Computed values

GGA-PBEsol predicts that orthorhombic MoPtB₂ in Pnma has a density of states within about 0.4 eV of the Fermi energy of 0.272 states/eV per atom.
optB86b-vdW predicts that Mg4Se2I3Br in Cm (remark: doubtful) has an electron effective mass of 0.39 m₀.
r²SCAN predicts that rhombohedral Nb₆W in R3̄ has an a-axis length of 12.29 angstrom, a c of 2.828 angstrom, a D_calc of 9.983 g/cc and an average nearest-neighbor distance ⟨dNN⟩ of 2.813 angstrom.
PET-OMat-S (machine-learned potential) predicts that monoclinic CeMnOTe₂ in C2/m has an isotropic shear modulus μ (Hill approximation) of 28.72 GPa, a polycrystalline Young's modulus (Hill) of 72.62 GPa, a Poisson's ratio (Voigt–Reuss–Hill average) of 0.264, a vL (polycrystal) of 3.634 km/s, a transverse elastic wave velocity in the polycrystal of 2.057 km/s and a Debye temperature from elastic wave velocities of 240.1 K.
r²SCAN predicts that trigonal ZnHgSeTe in P3m1 has an a-axis length of 4.339 angstrom, a c of 21.32 angstrom, a D_calc of 6.774 g/cc and an average nearest-neighbor distance ⟨dNN⟩ of 2.588 angstrom.
r²SCAN gives rhombohedral BaGa₂B₂O₇ in R32 a mean atomic volume of 15.7 Å³/atom. As measured, BaGa2B2O7 (Cmcm) has a volume of 12.36 Å³/atom (diffraction).
r²SCAN predicts that CdHg2ZnS4 in C2 has a mean atomic volume of 24.1 Å³/atom.
r2SCAN-L predicts that delafossite ScCuO₂ in R3̄m (ε_biax = +4.5% in the (0001) plane, all other strains zero) has an electron effective mass of 0.84 m₀.
HSE predicts that BaPtHgGa2 in I-4m2 has a density of states within about 0.2 eV of the Fermi energy of 0.384 states/eV per atom.
HSE06+D3 predicts that orthorhombic LiCaCl₃ in Cmc2₁ (+1.12% shear deformation between [001] and [010]) has a calculated Eg of 6.83 eV.
LDA gives monoclinic VHf₂SeS₅ in Cm (under 3 GPa) a density of states within about 0.2 eV of the Fermi energy of 0.486 states/eV per atom, a spin polarization P close to the Fermi level of 90.13 % and a maximum local spin moment of 0.958 μB.
MACE-MPA-0 (machine-learned potential) predicts that rhombohedral PuO in R3̄m (uniaxial [11̄00] strain of +1.6%) has a mean atomic volume of 15.4 Å³/atom.
GGA-PBEsol gives cubic KLaNbTiO₆ in F4̄3m a density of states within about 0.2 eV of the Fermi energy of 0.209 states/eV per atom.
r²SCAN predicts that monoclinic TaTiSi₃C₅ in Cm has a mean atomic volume of 11.6 Å³/atom.
HSE predicts that tetragonal perovskite potassium niobate has a calculated Eg of 2.95 eV.
GGA-PBEsol predicts that cinnabar-type cadmium telluride (+2.4% shear deformation between [112̄0] and [0001]) (remark: doubtful: the gap is so narrow that the bands may be crossed or inverted) has a calculated Eg of 0.12 eV. In experiments on unstrained CdTe (F-43m), the band gap is 1.45 eV (bulk).